Crystal; Symmetry; Case; experiment; Theory; Result
Ti2NbN3; P-3m1; on the lattice of Zr2NbN3; -; DFT-PBEsol; electronic density of states near the Fermi level (within about 0.2 eV) 0.559 states/eV per atom
Si2C3; R3m, rhombohedral; -; -; r2SCAN+rVV10; enthalpy of formation 0.51 eV atom⁻¹
2H-CuAlO2; P63/mmc, hexagonal; -; volume = 9.99 Å³/atom (diffraction); DFT-PBEsol; average volume per atom 9.9 Å³ per atom
Mg3ZnO4; Pm-3m, cubic; -; -; DFT-PBEsol; "modulus of rigidity (Hill average) 110.2 GPa; Young's modulus (Voigt–Reuss–Hill average) 270.5 GPa; relative energy vs. the R-3m polymorph -4.59 meV atom⁻¹; Poisson's ratio (Hill) 0.227; aggregate compressional wave velocity VP 8.387 km/s"
SrPbTi2O6; I-42m, tetragonal; +3% axial strain along [001] at fixed cross-section; -; SevenNet-l3i5+D3(BJ) (machine-learned potential); "total energy per atom referenced to zero strain 9.492 meV atom⁻¹; applied uniaxial stress (σ > 0 for tension) 7.963 GPa"
Co2HfGa2; I4/mmm; +2% uniaxial strain along [001]; -; DFT-PBEsol; ⟨ε⊥⟩ -0.787 %
SnPb2Ge3; I-4m2, tetragonal; +1.5% uniaxial deformation along [100]; -; PET-MAD-S 1.6 (machine-learned potential); "total energy per atom referenced to zero strain 1.151 meV atom⁻¹; applied uniaxial stress (σ > 0 for tension) 0.812 GPa"
HfNb3Si4; Pm; +2.4% uniaxial strain along [100], other dimensions held; -; DFT-PBE; "mean NN distance 2.552 Å; distance from hafnium to the closest atom in its first coordination shell 2.688 Å; longest Hf–X distance (X = first-shell neighbor) 2.877 Å"